Calculated properties

ordered PbS0.5Te0.5 (space group R-3m), (11-20) facet, 4.4 Å thick film by MACE-MPA-0 (machine-learned potential) → γ_surf 0.14 J m-2
rock-salt RbCl (space group Fm-3m), (001) surface, 9.8 Å film by PBE → electron affinity (EA) 1.15 eV; vs experimental value: RbCl (Fm-3m): electron affinity = 0.5 eV (film, photoelectric yield with synchrotron radiation)
hcp Zn (space group P63/mmc), (11-20) surface, 9.2 Å film by LDA (remark: doubtful) → electronic density of states near the Fermi level (within about 0.4 eV) 0.381 states/eV per atom
Fe9CoPt2 intermetallic (space group P2/m), Fe-site Mn (MnFe) (site 4 of 6), doped with 5.56% manganese by PBEsol → electronic density of states near the Fermi level (within about 0.4 eV) 0.833 states/eV per atom, spin polarisation near the Fermi level -32.66 %, net spin magnetization integrated over the cell 54.03 μB, max. atomic spin moment m_s 3.060 μB